First-principles data

Crystal; Space group; System; Theory; Remark; Result; lab value
tetragonal titania; P42/nmc; -; HSE06; -; calculated band gap Eg 4.06 eV; TiO2 (phase not stated): band gap 3.0 eV (298 K)
Sr2TiN2Br2; I4/mmm; at 20 GPa; PBE+rVV10L; -; atomic volume 16.2 Å3/atom; -
orthorhombic stannous oxide; Pmn21; (010)-plane biaxial strain: -3%; rVV10; -; calculated direct gap Eg,dir 1.850 eV; unstrained SnO (P4/nmm): smallest direct gap 2.27 eV
tetragonal V3Nb2C5; I4/mmm; -; PET-MAD-S 1.6 (machine-learned potential); without LO-TO splitting; highest phonon wavenumber at q = 0 (without LO–TO splitting) 666 cm^-1; -
InGaO3; Cm; -1.5% uniaxial strain along [010]; PBE+D3; -; atomic volume 12.4 Å3/atom; unstrained InGaO3 (P63/mmc): volume 11.42 Å³/atom (diffraction)
Sn; Ia-3; -; GFN1-xTB (tight binding); -; atomic volume 30.0 Å3/atom; Sn (I41/amd): volume 27.06 Å³/atom (298 K, diffraction)
orthorhombic hafnium dioxide; Pca21; (001)-plane biaxial strain: +2%; PBEsol; -; electron band mass 1.82 m_0; -
trigonal CdMg2Sb2; P-3m1; -; PW91; without LO-TO splitting; highest phonon wavenumber at q = 0 (without LO–TO splitting) 211 cm^-1; -
InGaAl2Se6; Pm; +1.5% shear strain between [001] and [010]; PBEsol; -; "average nearest-neighbor distance 2.399 Å; shortest Se–neighbor distance in the first coordination shell 2.327 Å; maximum first-shell Se–neighbour separation r_max 2.624 Å"; -
P6TeSe5; P3m1; -; PBE+D3(BJ); -; atomic volume 19.9 Å3/atom; -
tetragonal ordered HgS0.8Te0.2; I-4m2; -; Stillinger-Weber (force field); -; lowest zone-centre optic mode frequency (negative when imaginary) 36.92 cm^-1; -
hexagonal VMoSe2Te2; P-6m2; -; LDA; -; net magnetization 0.15 μB per atom; -